r2SCAN meta-GGA gives CaAcMg2 (Fm-3m, no. 225) a color coordinate L* of 80, an a* of 3, a b* (CIELAB color) of -2 and a C* (CIELAB color) of 4. r2SCAN meta-GGA predicts that Yb2MgReO6 (P21/c, no. 14) has a ρ × λ (worst axis) of 218 ×10⁻¹⁶ Ω m² and a transport spin polarization of 100 %. r2SCAN meta-GGA predicts that Sc2MoCr (P4mm, no. 99) has a largest sphere-integrated spin magnetic moment of 1.49 Bohr magnetons. r2SCAN meta-GGA predicts that Zr3Ti2Ge3 (P63/mcm, no. 193) has an ε1 at 633 nm of 8.8 and an imaginary part of the dielectric function at 633 nm of 24. r2SCAN+U predicts that CaVP4O12 (C2/c, no. 15) has an electron DOS effective mass of 0.34 mₑ, a conduction-band effective DOS at 300 K of 4.9e+18 cm⁻³, an energy separation to the next conduction band of the same spin of 0.47 eV, an opposite-spin CB edge relative to the overall CB minimum of 0.11 eV, a hole eff. mass of 9.6 mₑ and a m*_DOS,h of 7.0 mₑ. r2SCAN + SOC gives Rb2PtBr2Cl4 (I4/mmm) a spin splitting ΔEVB of 0.00 meV, a VB spin-splitting coefficient α of 0.00 eV Å, a conduction-band spin splitting Δc of 0.00 meV and a spin-splitting coefficient αCB of 0.00 eV Å. r2SCAN meta-GGA gives Ca2LaGeN (P4/mmm, no. 123) a G-modulus of 55.1 GPa, a modulus of elasticity of 131 GPa, a Poisson's coefficient ν of 0.19, a mass per unit volume of 4.39 g/cm^3, a bulk modulus (K) of 69.6 GPa and a universal anisotropy index (5G_V/GR + KV/KR − 6) of 0.03. r2SCAN meta-GGA gives LaMgAl3 (I-4m2, no. 119) a B0 of 65 GPa. r2SCAN meta-GGA gives Zr12Al3Sb (Pmmm, no. 47) a ρ × λ (worst axis) of 19.7 ×10⁻¹⁶ Ω m² and a transport spin polarization of 18 %. r2SCAN meta-GGA gives Rh4PdPt8 (C2/m) a DOS at EF with SOC of 1.34 per eV per atom. r2SCAN meta-GGA predicts that FrInPb (P4/nmm, no. 129) has an average Fr Bader charge of 0.63 e, an average In Bader charge of 0.02 e and an average Pb Bader charge of -0.65 e. r2SCAN+rVV10 gives Cs2HgIBr3 (P21/m, no. 11) a calculated bandgap of 2.6 eV. r2SCAN meta-GGA gives Mg5Pd6As (Cmmm, no. 65) a color coordinate L* of 80, an a* of 0.00, a b* (CIELAB color) of 9 and a C* (CIELAB color) of 9. r2SCAN meta-GGA predicts that ordered Hf0.75Ti0.25P (P3m1, no. 156) has an average Hf Bader charge of 1.77 e, an average Ti Bader charge of 1.51 e and an average P Bader charge of -1.70 e. r2SCAN+U+rVV10 shifted to the HSE06 gap gives MnAl2I6Br2 (C2/m, no. 12) a RI (long-wavelength limit) of 1.94, a clamped-ion dielectric permittivity ε(∞) of 3.77, a n(589 nm) of 2.00, a Δn(λ → ∞) of 0.066, a Δn(589 nm) of 0.076 and a constringence of 23. r2SCAN meta-GGA predicts that YCoGa6 (P4/mmm, no. 123) has a mean ε2 over 800–2500 nm (interband only, no Drude term) of 33. r2SCAN+rVV10 predicts that RbSnSbI6 (P312, no. 149) has a calculated direct gap Eg,dir with spin-orbit coupling included of 1.99 eV. r2SCAN meta-GGA gives Y3Mn2Sn7 (Cmmm) an occupation n_4d per Y atom of 2.1, a band center ε_4d − EF of occupied Y states of -2.38 eV, an occupation n_3d per Mn atom of 5.8, a band center ε_3d − EF of occupied Mn states of -2.87 eV, an occupation n_5s per Sn atom of 1.5 and a band center ε_5s − EF of occupied Sn states of -7.58 eV. r2SCAN meta-GGA gives Sc10Ge3Te3 (P-62m, no. 189) a μ_0M_s of 0.11 T and a spin polarization of the density of states at the Fermi level of 11 %. r2SCAN+rVV10 predicts that Cs2LiInSb2 (Ibam, no. 72) has an antimony electric field gradient (Vzz) of -21.4 ×10²¹ V/m², a Sb quadrupolar asymmetry parameter ηQ of 0.05, a magnitude of e²qQ/h at the Sb site of 281 MHz and a highest pure quadrupole resonance frequency of antimony of 84.2 MHz. r2SCAN meta-GGA predicts that Ru2AuGa3 (P4/mmm) has an unscreened intraband plasma energy of 5.15 eV, a minimum unscreened plasma energy over polarizations of 4.03 eV, a lowest-energy plasmon of 18.89 eV, a solar absorptance of an opaque sample of 45 %, a luminous transmittance of a 10 nm thick film of 28 % and a width of the hyperbolic frequency range of 0.00 eV. r2SCAN+rVV10 gives LiGa(NH2)4 (P21, no. 4) a conduction-band mass along the layers of 0.45 mₑ, an electron DOS effective mass of 0.46 mₑ, a conduction-band effective DOS at 300 K of 7.8e+18 cm⁻³, an E_CB2 − E_CB1 of 2.26 eV, a hole eff. mass of 2.7 mₑ and an in-plane effective mass of holes of 2.4 mₑ. r2SCAN meta-GGA predicts that Ag5ScSe4 (C2/m, no. 12) has an average Ag Bader charge of 0.32 e, an average Sc Bader charge of 1.79 e and an average Se Bader charge of -0.84 e. r2SCAN+rVV10 predicts that Sc4BiSb2Te (P2/m, no. 10) has a plasma energy ħω_p of 3.42 eV, an RMS Fermi velocity of 6.18 ×10⁵ m/s, a ρλ of 26.2 ×10⁻¹⁶ Ω m², a minimum plasma frequency of 3.37 eV, a maximum plasma frequency of 3.47 eV and a ρλ along the most favorable axis of 25.6 ×10⁻¹⁶ Ω m². r2SCAN meta-GGA gives LiGaSiO4 (Pna21, no. 33) a cell volume per atom of 12 Å³/atom. Experiment gives LiGaSiO4 (R3) a volume of 11.64 Å³/atom (diffraction). r2SCAN meta-GGA predicts that Ni2RhSe2 (P-1, no. 2) has a plasma energy ħω_p of 2.96 eV, an RMS Fermi velocity of 3.20 ×10⁵ m/s, a ρλ of 19.6 ×10⁻¹⁶ Ω m², a minimum plasma frequency of 2.58 eV, a maximum plasma frequency of 3.27 eV and a ρλ along the most favorable axis of 16.6 ×10⁻¹⁶ Ω m². r2SCAN meta-GGA predicts that RhSnF6 (P-1, no. 2) has a cell volume per atom of 14 Å³/atom. r2SCAN meta-GGA gives YSbO4 (P-1) an elastic constant C45 of -5.5 GPa, an elastic constant C46 of -1.8 GPa and an elastic constant C56 of -13.9 GPa. r2SCAN meta-GGA predicts that La4Ir (I41/amd, no. 141) has an elastic constant C11 of 63.5 GPa, an elastic constant C12 of 27.4 GPa, an elastic constant C13 of 22.3 GPa, an elastic constant C33 of 52.9 GPa, an elastic constant C44 of 15.3 GPa and an elastic constant C66 of 14.8 GPa. r2SCAN meta-GGA predicts that AgAu6Ga2 (Amm2, no. 38) has an optical absorption per unit volume of a small spherical particle in water between 400 and 700 nm of 18 μm²/μm³ and an optical absorption per unit volume of a small spherical particle in water between 700 and 1350 nm of 2.7 μm²/μm³. r2SCAN meta-GGA predicts that CaPd4ZnGa2 (R-3m, no. 166) has an interband imaginary permittivity ε″ at 3 eV of 6.8 and an interband imaginary permittivity ε″ at 5 eV of 5.7. r2SCAN meta-GGA predicts that V2Rh9Pt (P4/mmm) has an interband imaginary permittivity ε″ at 3 eV of 20 and an interband imaginary permittivity ε″ at 5 eV of 5.2.